Computed values

At the DFT-PBEsol level, the (11-20) GaAlPSb surface in R3m (slab thickness = 8.3 Å) shows an electron affinity (EA) of 4.1 eV.
According to DFT-PBEsol, the (10-11) surface of Ti3O2 in R-3c (6.3 Å film) has a D(E) averaged from about 0.2 eV below to about 0.2 eV above EF of 0.729 states/eV per atom.
According to DFT-PBE, S_As in ScAlAs2 in R-3m (25% S doping) has a D(E) averaged from about 0.4 eV below to about 0.4 eV above EF of 0.376 states/eV per atom.
According to PBE+D3(BJ), K2MgH2F2 in I4/mmm has a cell volume per atom of 16 Å³ per atom.
According to PBE+D4, a 2D form of Bi2Te3 in R-3m (1L) has an electron affinity (EA) of 3.6 eV. Experiment gives Bi2Te3 (R-3m) an electron affinity of 5.2 eV.
At the optB88-vdW level, Au3Ag3In2 in P2 shows a D(E) averaged from about 0.4 eV below to about 0.4 eV above EF of 0.297 states/eV per atom.
According to DFT (LDA), GeSb2S2Te2 in R3m has a lowest zone-center optical phonon frequency (negative if imaginary) of 41.16 cm^-1.
According to DFT-PBE, a neutral Zn vacancy (site 3 of 3) in MgZn3O4 in R3m (32-atom cell) has a calculated largest spacing between adjacent energy levels near the Fermi level of 1.134 eV and a calculated E_LUMO − E_HOMO of 0.000 eV. Experimentally, MgZn3O4 (alloy, P63mc) has a band gap of 3.83 eV (film, optical absorption).
At the DFT (r2SCAN) level, half-Heusler ZrPdSn shows a cell volume per atom of 21 Å³ per atom. In experiments on it, the volume is 21.05 Å³/atom (diffraction).
According to hybrid DFT (HSE06), the (11-20) wurtzite MgTe surface (slab thickness = 13.8 Å) has an electron affinity (EA) of 3.0 eV.
According to DFT-PBE, the (110) surface of zinc-blende HfC in F-43m (5.3 Å film) (remark: doubtful: it includes the strain energy of another functional's geometry) has a surface energy per unit area of 2.0 J m-2. In experiments on HfC (phase not stated), the mean surface energy is 2.13 J/m² (1723 K, multiphase equilibrium).
At the SevenNet-l3i5 (machine-learned potential) level, MoW2O9 in Cmmm shows a cell volume per atom of 16 Å³ per atom.
At the DFT-PBE level, HfGe5N8 in I-4 shows a calculated largest spacing between adjacent energy levels near the Fermi level of 1.502 eV and a calculated E_LUMO − E_HOMO of 1.502 eV.
At the optB88-vdW level, Pd3CuSn4 in P-3m1 (remark: doubtful: it includes the strain energy of another functional's geometry) shows an enthalpy of formation of -0.3 eV/atom.
At the DFT-PBEsol level, ordered Sn0.25Si0.75O2 in Cmmm shows a cell volume per atom of 9 Å³ per atom.
According to HSEsol, ordered Sn0.25Si0.25Ge0.5 in Pmm2 has a calculated E_LUMO − E_HOMO of 0.000 eV.
According to TPSS, the (001) RuIn3 surface in P42/mnm (slab thickness = 10.8 Å) has a calculated energy band gap of 0.0 eV.
According to r²SCAN+D3(BJ), a 2D form of α-PtO2 in P-3m1 (4L) has an average nearest-neighbor distance of 2.034 angstrom, a thickness between the outermost atoms of 14.21 angstrom and an average layer spacing d_avg of 4.109 angstrom.
At the DFT (LDA) level, neutral V_Ga (site 1 of 5) in Ga5AlN6 in Cm (24-atom supercell, referenced to the pure elements) (remark: doubtful: it includes the strain energy of another functional's geometry) shows an energy of formation of 8.1 eV.
According to DFT-PBEsol, the (10-10) Os surface in P63/mmc (slab thickness = 11.8 Å) has a D(E) averaged from about 0.2 eV below to about 0.2 eV above EF of 0.879 states/eV per atom.
According to revPBE, the (110) surface of galena (PbS) in Fm-3m (6.4 Å film) (remark: doubtful: it includes the strain energy of another functional's geometry) has a surface energy per unit area of 0.5 J m-2.
According to DFT (r2SCAN), the (110) surface of Ta3Ti in Fm-3m (9.3 Å film) has a D(E) averaged from about 0.2 eV below to about 0.2 eV above EF of 1.480 states/eV per atom.
According to DFT-PBEsol, Mn_Cu in SrCuP in P63/mmc (on 1 of 8 sublattice sites) has a D(E) averaged from about 0.4 eV below to about 0.4 eV above EF of 0.261 states/eV per atom, a spin polarization near EF of -23.29 %, a total spin moment ms of the cell of 3.916 Bohr magnetons and a largest on-site spin moment of 3.249 Bohr magnetons.
At the DFT (r2SCAN) level, the (100) TiW surface in Cmmm (slab thickness = 11.0 Å) shows a D(E) averaged from about 0.2 eV below to about 0.2 eV above EF of 1.203 states/eV per atom.
At the DFT (LDA) level, neutral Ti_Cu in Ti2AlCu in P4/mmm (32-atom supercell, referenced to the pure elements) (remark: doubtful: it includes the strain energy of another functional's geometry) shows an energy of formation of 0.7 eV.
According to DFT (r2SCAN), BeCdHgSe3 in P3m1 has an enthalpy of formation of -0.5 eV/atom.
According to hybrid DFT (HSE06), a 2D form of PbBr2 in R-3m (2L) has an electron affinity (EA) of 4.1 eV.
At the DFT-PBE level, the (110) surface of Pd2GeSi in P4/mmm (4.3 Å film) shows a surface energy per unit area of 0.6 J m-2.
According to rev-vdW-DF2, a 2D form of HfZrTiSe6 in R3 (1L) has an electron affinity (EA) of 5.4 eV.
At the DFT-PBEsol level, osbornite (TiN) shows a D(E) averaged from about 0.2 eV below to about 0.2 eV above EF of 0.422 states/eV per atom and an average Fermi velocity of 7.069 10⁵ m/s.
According to DFT-PBEsol, the (001) PbF2 surface in P212121 (slab thickness = 16.1 Å) has an electron affinity (EA) of 2.4 eV.
At the DFT (LDA) level, the (010) ordered Hf0.5Ti0.5Ge surface in Amm2 (slab thickness = 5.7 Å) (remark: doubtful: it includes the strain energy of another functional's geometry) shows a surface energy per unit area of 1.9 J m-2.